{"formula": "rhombohedral Si4CGe3", "sg": "R3m, No. 160", "case": "neutral point defect v_Si (site 3 of 4), 32-site supercell", "xc": "DFT-PBEsol", "average nearest-neighbor outward relaxation at the defect site [angstrom]": 0.220, "greatest distance moved by any host atom [angstrom]": 0.564}
{"formula": "orthorhombic ZrWGe2Si2", "sg": "Amm2, No. 38", "xc": "PET-OMAD-S (machine-learned potential)", "E_form [eV atom⁻¹]": -0.30}
{"formula": "tetragonal rutile tin(IV) oxide", "case": "(100) face, 9.5 Å thin film", "xc": "PBE+D3(BJ)", "theoretical smallest direct gap [eV]": 1.489, "experiment": "SnO2 (P42/mnm): band gap 3.6 eV (n-type)"}
{"formula": "NaBiSSe", "sg": "R3m", "case": "(11-20) surface, 4.1 Å film", "xc": "DFT-PBEsol", "theoretical band gap [eV]": 2.10}
{"formula": "H2NiO2", "sg": "P-3m1", "xc": "DFT (LDA)", "average electron effective mass [m_0]": 1.48}
{"formula": "hexagonal MgAu2Al intermetallic", "sg": "P63/mmc, No. 194", "case": "neutral point defect Mg_i, 32-site supercell", "xc": "DFT-PBE", "density of states within about 0.4 eV of the Fermi energy [states/eV per atom]": 0.240}
{"formula": "tungsten(IV) telluride", "case": "point defect Br_Te (site 1 of 2) in a sheet, 12.5% Br doping", "xc": "DFT-PBEsol", "remark": "doubtful", "WF [eV]": 4.49}
{"formula": "cubic ordered Hf0.5Zr0.5Mo2", "sg": "F-43m, No. 216", "case": "neutral point defect v_Mo, 24-site supercell, all Δμ = 0 relative to the elemental phases", "xc": "LAK", "remark": "doubtful: it includes the strain energy of another functional's geometry", "defect formation enthalpy ΔH_f [eV]": 2.92}
{"formula": "willemite-II trisilicon tetranitride", "xc": "DFT-HSE06", "theoretical max. energy gap near E_F [eV]": 5.506, "theoretical HOMO-LUMO gap [eV]": 5.506, "experiment": "Si3N4 (amorphous): band gap 5.0 eV (298 K)"}
{"formula": "rutile hafnium(IV) oxide", "case": "(001) face, 8.0 Å thin film", "xc": "PBE0@PBE", "theoretical smallest direct gap [eV]": 5.569, "experiment": "bulk HfO2 (monoclinic, P21/c): smallest direct gap 5.61 eV (powder, 300 K, diffuse reflectance)"}
{"formula": "rhombohedral GaAlO3 (gallium aluminum oxide)", "sg": "R3c, No. 161", "case": "point defect Ge_Al, 1-in-8 replacement", "xc": "PBE+D3", "theoretical max. energy gap near E_F [eV]": 3.312, "theoretical HOMO-LUMO gap [eV]": 0.000, "experiment": "GaAlO3 (alloy, R-3c): band gap 6.45 eV (film, XPS energy-loss onset)"}
{"formula": "trigonal HfMoCN", "sg": "P3m1, No. 156", "case": "(11-20) face, 8.8 Å thin film", "xc": "DFT-PBE", "remark": "doubtful: it includes the strain energy of another functional's geometry", "surface energy [J m-2]": 2.67}